Computed values

evGW0@r²SCAN predicts that HgZnS2 [R3m] has a calculated widest gap near the Fermi level of 1.040 eV and a calculated gap between filled and empty levels of 1.040 eV.

r²SCAN+D3(BJ) gives WMo3S3Se5 [Pm] a lattice constant a of 5.626 Å, a lattice constant b of 3.251 Å and a lattice constant c of 12.84 Å.

rSCAN gives tungsten replacing silicon (W_Si) in barium disilicide [P6/mmm] (1-in-24 replacement) a density of states within about 0.4 eV of the Fermi level of 0.460 states/eV per atom.

vdW-DF-cx gives RuRh2Pt [I-4m2] (remark: doubtful: it includes the strain energy of another functional's geometry) a formation energy of 0.0 eV per atom.

r2SCAN predicts that HgZn2Te3 [Pm] has a lattice constant a of 7.682 Å, a lattice constant b of 4.421 Å and a lattice constant c of 10.86 Å.

BEEF-vdW gives a slab model of the (110) surface of TiVCoAl (thickness ~8 Å, Ga replacing the outermost Al atoms) a work function of 4.5 eV.

r2SCAN gives vanadyl molybdate [P4/n] a largest spin moment on one atom of 0.727 μB. As measured, it has an ordered moment of 0.41 μB (for V, 2 K, neutron powder diffraction).

vdW-DF3-opt2 gives the Cu5Al(10-10) surface [P-62m] (11.5 Å thick layer) (remark: doubtful: it includes the strain energy of another functional's geometry) a surface energy of 1.9 J/m².

HSE06 gives platinum replacing palladium (Pt_Pd) in Ti6PdAu [Pm-3] (1-in-4 replacement) a density of states within about 0.4 eV of the Fermi level of 0.795 states/eV per atom.

HSEsol predicts that a (110) film of Fe4PtNi (about 8 Å thick (on the ordered crystal's own axes), with Co for the outermost Fe) has a magnetic moment of 1.9 μB per atom.

r2SCAN predicts that selenium replacing phosphorus (Se_P) in In4PAs3 [Pm] (1-in-4 replacement) (remark: doubtful) has a substitution energy of -0.1 eV.

PBEsol gives nickel replacing copper (Ni_Cu) in K2CuP [Cmcm] (1-in-8 replacement) a net spin moment of the cell of 1 μB and a largest spin moment on one atom of 0.574 μB.

HSE06 gives selenium replacing tellurium (Se_Te) in Sc2Pd9Te [P4/mmm] (1-in-4 replacement) (remark: doubtful: it includes the strain energy of another functional's geometry) a substitution energy of 0.7 eV.

SOGGA gives the (001) surface of SrMg2Rh [Cmcm] (8.0 Å film) a work function of 3.4 eV.

HSE06 gives the AuRhO2(10-10) surface [P63/mmc] (10.6 Å thick layer) a mean distance to the nearest neighbour of 2.014 Å, a distance between the film's outermost nuclei of 9.618 Å and a shortest distance between two atoms of 1.962 Å.

B3PW91 predicts that CoTeBr [Cm] has a calculated widest gap near the Fermi level of 2.024 eV and a calculated gap between filled and empty levels of 2.024 eV.

HSE06 predicts that nickel replacing palladium (Ni_Pd) (10-fold site) in a sheet of Pd5SnSe2 (1-in-20 replacement) (remark: doubtful) has a work function of 5.2 eV.

HSEsol gives the SrIr2In2(100) surface [P4/nmm] (6.7 Å thick layer) a calculated band gap of 0.0 eV.

HSE06 gives hafnium replacing niobium (Hf_Nb) in niobium tetratelluride [C2/c] (1-in-6 replacement) a calculated gap between filled and empty levels of 0.000 eV.

HSE06 predicts that K3InBr4 [I4/mmm] has an elastic constant C44 of 4.63 GPa, a Poisson's ratio (Hill average) of 0.291, a longitudinal speed of sound in a polycrystal of 2.836 km/s, a transverse speed of sound in a polycrystal of 1.540 km/s and an elastic Debye temperature of 153.3 K.

r2SCAN predicts that the TiPtSi2(100) surface [Pmn21] (8.0 Å thick layer) has a mean distance to the nearest neighbour of 2.494 Å, a distance between the film's outermost nuclei of 6.202 Å and a shortest distance between two atoms of 2.439 Å.

HSE03 gives the (110) surface of Nb2WMo6 [C2/m] (8.4 Å film) a work function of 4.0 eV.

r2SCAN gives a slab model of the (101) surface of Ca4PtAu (~12 Å thick ({111} of the parent cubic lattice), outermost Ca replaced by Y) a work function of 2.8 eV.

HSE06 gives Ba3SrRu2O9 [P-3m1] a largest spin moment on one atom of 2.111 μB.

HSE06 gives copper replacing indium (Cu_In) in InSiTe3 [P-31m] (1-in-6 replacement) (remark: doubtful: it includes the strain energy of another functional's geometry) a substitution energy of 2.1 eV.

r2SCAN gives the (010) surface of Au2Ag3 [Immm] (6.1 Å film) a work function of 4.5 eV.

HSE12s gives the thorium disulfide(110) surface [Fm-3m] (11.7 Å thick layer) an ionization energy of 5.2 eV.

PBEsol+DMFT predicts that cesium replacing barium (Cs_Ba) in Ba2HfMoO6 [Fm-3m] (1-in-8 replacement) has a largest lasting moment of a d shell in the paramagnet of 1.379 μB and a largest instantaneous moment of a d shell of 1.961 μB.

PBEsol predicts that BaSrS12 [C2] (remark: doubtful) has a mean electronic relative permittivity of 7.161 and a long-wavelength refractive index (mean over directions) of 2.676.

r²SCAN+SOC predicts that the (10-10) surface of HfTaN2 [P-3m1] (10.3 Å film) has a density of states within about 0.2 eV of the Fermi level of 0.084 states/eV per atom.

r2SCAN predicts that Al4InGa3N8 [Cm] has a density of 4.954 g/cm³, a mean distance to the nearest neighbour of 1.916 Å, a lattice constant a of 21.43 Å, a lattice constant b of 3.185 Å, a lattice constant c of 5.530 Å and a β of the conventional cell of 104.9 °.

PET-OMat-S (machine-learned potential) predicts that a neutral phosphorus antisite on the selenium site (P_Se) in CuGePSe [R3m] (28-atom supercell, referenced to the pure elements) has a formation energy of 0.6 eV.